| formula | space group | case | method | remark | result | experiment |
|---|---|---|---|---|---|---|
| ordered W0.5Mo0.5S2 | - | free-standing 2D crystal, in-plane strain: +0.75%, biaxial | Stillinger-Weber (force field) | - | ΔE vs. the undeformed cell 1.419 meV/atom; mean in-plane 2D stress (positive = tensile) 1.052 N/m | - |
| GeSi2N4 | Pm | -2.4% biaxial strain in the (100) plane, other dimensions held | DFT-PBE | - | average nearest-neighbor distance 1.739 Å; d_min(Ge–first shell) 1.806 Å; maximum distance from Ge to its first-shell neighbors 1.850 Å | - |
| LuSe | P63/mmc | - | DFT-PBEsol | - | formation enthalpy -1.6 eV per atom | - |
| rock-salt HfN | Fm-3m | - | AM05 | - | cell volume per atom 11 Å³ per atom | volume 11.53 Å³/atom (diffraction) |
| GeO6Si2 | #5 | - | DFT-HSE06 | - | calculated energy band gap 6.7 eV | - |
| InS | - | free-standing 2D crystal | DFT-PBE | - | lowest optical phonon frequency at Γ (imaginary shown as negative) 42.58 1/cm | - |
| Na2O | #224 | - | PET-OMAD-S (machine-learned potential) | - | incompressibility 34 GPa | Na2O (Fm-3m): bulk modulus 55.6 GPa (synchrotron powder X-ray diffraction in a diamond anvil cell) |
| Ca2MoNiO6 | #225 | - | DFT-PBEsol | - | formation enthalpy -2.2 eV per atom | - |
| ordered InSe0.5S0.5 | #31 | ε_biax = +0.8% in the (001) plane | DFT-PBE | - | calculated energy band gap 1.3 eV | - |
| SiO2 | Ima2 | - | DFT-PBE | doubtful: it includes the strain energy of another functional's geometry | formation enthalpy -2.8 eV per atom | SiO2 (α): formation enthalpy -910.86 kJ/mol, or -3.1468 eV/atom (298 K) |
| NiAl2 | P-3m1 | -2.4% uniaxial strain along [0001], other dimensions held | PW91 | - | average DOS within approximately ±0.2 eV of the Fermi level 0.402 states/eV per atom | - |
| C2Dy3Mn6Ni | #166 | - | DFT-PBE | - | cell volume per atom 14 Å³ per atom | - |